FeSi-type RuSi (P213) by PBEsol => volume 12.9 Å³ per atom
SnSrNb2O6 (P4/mmm) by MACE-MPA-0 (machine-learned potential) (remark: without LO-TO splitting) => highest zone-center phonon 546 cm⁻¹
SnSi7C8 (Pm) by SevenNet-0 (machine-learned potential) => elastic Debye temperature 803.5 K
Na3CuI4 (P-43m) by r2SCAN => electron effective mass 0.32 electron masses
ZnSnO2 (P4mm) by PBE+D3(BJ) (remark: doubtful) => electron effective mass 0.32 electron masses
c-boron nitride by PET-OMAD-S+D3(BJ) (machine-learned potential) => volume 5.8 Å³ per atom; vs measured: volume = 5.91 Å³/atom (diffraction)
beta-indium monoselenide by LDA => computed band gap 0.15 eV; vs measured: band gap = 1.34 eV (single crystal, 17 K, optical absorption edge)
In2SrSi2 (I4/mmm) by r2SCAN+D4 => density of states within about 0.2 eV of the Fermi level 0.384 states/eV per atom
SnHfO4 (F-43m) by MACE-MPA-0 (machine-learned potential) => volume 30.1 Å³ per atom
SnBeTe2 (R-3m), at 3 GPa by PBEsol => density of states within about 0.2 eV of the Fermi level 0.279 states/eV per atom, mean Fermi velocity 7.241 10⁵ m/s
β-diantimony tetroxide (C2/c), +0.8% uniaxial strain parallel to [001] by PBEsol+D3(BJ) (remark: doubtful) => hole mass (harmonic mean over directions) 2.506 m_e
Sb2Te3 (R-3m) by PBE+D3(BJ) => lowest optical phonon at the zone centre (negative if imaginary) 52.11 cm⁻¹
Ga2CO (P3m1) by PBEsol => formation energy -0.48 eV per atom
InGaAsSb (Cm), +3% biaxial strain in the (010) plane, other dimensions held by PBE => energy relative to the unstrained cell 17.18 meV/atom, mean in-plane stress, positive in tension 2.932 GPa
SnTiPb2O6 (Pmm2), under +1.8% shear between [010] and [001] by LDA+U => electron effective mass 0.53 electron masses
AlCuIr (F-43m) by RPBE => volume 15.8 Å³ per atom